{"compound": "CoNiF4", "space_group": "Cmmm", "system": "(001) in-plane biaxial strain of +1.2%", "method": "DFT (PBEsol)", "maximum atom-resolved spin moment [Bohr magnetons]": 2.607}
{"compound": "Nb3Co2Ga", "space_group": "Fd-3m", "method": "DFT (PBE)", "maximum atom-resolved spin moment [Bohr magnetons]": 0.000}
{"compound": "tetragonal rutile vanadium(IV) oxide", "method": "DFT (r2SCAN)", "remark": "doubtful", "maximum atom-resolved spin moment [Bohr magnetons]": 0.888}
{"compound": "MoVN2", "space_group": "P4/mmm", "method": "DFT (LDA)", "remark": "doubtful", "maximum atom-resolved spin moment [Bohr magnetons]": 0.000}
{"compound": "Mn2SSe", "space_group": "P-6m2", "method": "LAK", "maximum atom-resolved spin moment [Bohr magnetons]": 4.143}
{"compound": "Co3Sn2S2", "space_group": "R-3m", "observed": "ordered moment = 0.32 μB (rhombohedral shandite-type, kagome Co layers, single crystal, for Co, 2 K, bulk magnetization)", "method": "PBE+rVV10L+U", "maximum atom-resolved spin moment [Bohr magnetons]": 1.164}
{"compound": "MnZn2Bi2O8", "space_group": "P21/c", "method": "PBE+U", "maximum atom-resolved spin moment [Bohr magnetons]": 3.250}
{"compound": "Hf2TiTaO8", "space_group": "P2", "system": "same cell size and shape as Hf2TiVO8", "method": "DFT (PBEsol)", "maximum atom-resolved spin moment [Bohr magnetons]": 0.514}
{"compound": "Mn2SiTeO7", "space_group": "Cm", "system": "-0.8% biaxial strain in the (001) plane", "method": "WC", "maximum atom-resolved spin moment [Bohr magnetons]": 3.594}
{"compound": "AuFeOSe", "space_group": "Cmme", "method": "hybrid DFT (HSE06)", "maximum atom-resolved spin moment [Bohr magnetons]": 3.620}
{"compound": "GdRu2Fe2Ge2", "space_group": "Pnnm", "method": "PBE+U", "maximum atom-resolved spin moment [Bohr magnetons]": 6.950}
{"compound": "LuRe2FeO8", "space_group": "P2/c", "method": "PBE+U", "maximum atom-resolved spin moment [Bohr magnetons]": 3.730}
{"compound": "BaNi3Mn4O12", "space_group": "R-3", "method": "PBE+U", "maximum atom-resolved spin moment [Bohr magnetons]": 3.910}
{"compound": "VBrCl", "space_group": "Cm", "system": "at 1 GPa", "method": "DFT (LDA)", "maximum atom-resolved spin moment [Bohr magnetons]": 2.482}
{"compound": "VCuBr2F", "space_group": "P2/m", "system": "P = 5 GPa", "method": "DFT (r2SCAN)", "maximum atom-resolved spin moment [Bohr magnetons]": 2.634}
{"compound": "Pd4FePt3", "space_group": "I4/mmm", "method": "PW91", "maximum atom-resolved spin moment [Bohr magnetons]": 3.337}
{"compound": "Ag5FeF8", "space_group": "R-3m", "method": "PBE+U", "maximum atom-resolved spin moment [Bohr magnetons]": 4.410}
{"compound": "FeCoF4", "space_group": "Cmmm", "system": "under uniaxial strain of -1.6% in the [010] direction", "method": "SCAN", "maximum atom-resolved spin moment [Bohr magnetons]": 3.694}
{"compound": "Mn4Co3AgO12", "space_group": "R-3", "method": "PBE+U", "maximum atom-resolved spin moment [Bohr magnetons]": 3.710}
{"compound": "CdMn2ZnTe4", "space_group": "Cm", "system": "(001) in-plane biaxial strain of +1%", "method": "DFT (PBE)", "maximum atom-resolved spin moment [Bohr magnetons]": 4.806}
{"compound": "Co5SbO12", "space_group": "C2/m", "method": "hybrid DFT (HSE06)", "maximum atom-resolved spin moment [Bohr magnetons]": 1.146}
{"compound": "YCrTeO6", "space_group": "P-31c", "method": "PBE+U", "maximum atom-resolved spin moment [Bohr magnetons]": 2.920}
{"compound": "Mn4AlSiO8", "space_group": "P-1", "method": "PBE+U", "maximum atom-resolved spin moment [Bohr magnetons]": 4.630}
{"compound": "Li2MnN2O8", "space_group": "P4bm", "method": "DFT (r2SCAN)", "maximum atom-resolved spin moment [Bohr magnetons]": 2.460}
{"compound": "CdFe2F8", "space_group": "I422", "method": "DFT (r2SCAN)", "maximum atom-resolved spin moment [Bohr magnetons]": 4.270}
{"compound": "Sr4RuFeO8", "space_group": "Cmmm", "method": "DFT (r2SCAN)", "maximum atom-resolved spin moment [Bohr magnetons]": 4.020}
{"compound": "MnSnTa2O8", "space_group": "C2/m", "system": "+2.4% biaxial strain in the (100) plane", "method": "DFT (PBE)", "maximum atom-resolved spin moment [Bohr magnetons]": 4.832, "total energy per atom referenced to zero strain [meV atom⁻¹]": 5.232, "average in-plane stress (σxx + σyy)/2 (tensile > 0) [GPa]": 2.240}
{"compound": "Ag2TlCrF6", "space_group": "P4/mnc", "method": "DFT (r2SCAN)", "maximum atom-resolved spin moment [Bohr magnetons]": 2.870}
{"compound": "Gd3Pd2Si3", "space_group": "Cmcm", "method": "PBE+U", "maximum atom-resolved spin moment [Bohr magnetons]": 6.970}
{"compound": "MnNiCl4", "space_group": "Cmmm", "system": "+2.25% [001]/[010] shear strain", "method": "DFT (PBE)", "maximum atom-resolved spin moment [Bohr magnetons]": 4.170, "total energy per atom referenced to zero strain [meV atom⁻¹]": 0.755, "stress in shear [GPa]": 0.517}
{"compound": "PbBi2RuO6", "space_group": "R32", "system": "P = 6 GPa", "method": "hybrid DFT (HSE06)", "maximum atom-resolved spin moment [Bohr magnetons]": 1.498}
{"compound": "Li4Co3TeO8", "space_group": "R-3m", "method": "PBE+U", "maximum atom-resolved spin moment [Bohr magnetons]": 2.700}